With HSE, we obtain for Ba2HgS5 [Pnma] a calculated direct band gap of 2.74 eV.

In experiments on ThO2 (Fm-3m), the band gap is 5.75 eV. With HISS, we obtain for thorianite (thorium dioxide) (on the r2SCAN structure) a calculated direct band gap of 6.99 eV.

In the lab, Cs4PbBr6 (R-3c) shows an optical gap of 3.9 eV (Pb2+ A-band transition energy). Calculations on rhombohedral tetracesium lead hexabromide with r²SCAN yield a calculated direct band gap of 4.30 eV.

Calculations on RuIn3 [P42/mnm] (on the r2SCAN structure) with HSE yield a calculated direct band gap of 1.08 eV.

With revPBE, we obtain for BLiO3Sr [P21/c] a calculated direct band gap of 4.63 eV.

With HSE06+D3, we obtain for disodium octaborate (Na2B8O13) [P21/c] a calculated direct band gap of 7.39 eV.

With PBE+D3, we obtain for rhombohedral silver tantalate [R3c] a calculated direct band gap of 2.03 eV.

Calculations on monoclinic thallium gallium diselenide [C2/c] with GGA-PBEsol yield a calculated direct band gap of 1.14 eV.